Computed values

When LaP (P6_3/mmc) is calculated with DFT-r2SCAN, the volume is 28.6 A^3/atom. In the lab, LaP (Fm-3m) shows a volume of 27.18 Å³/atom (diffraction).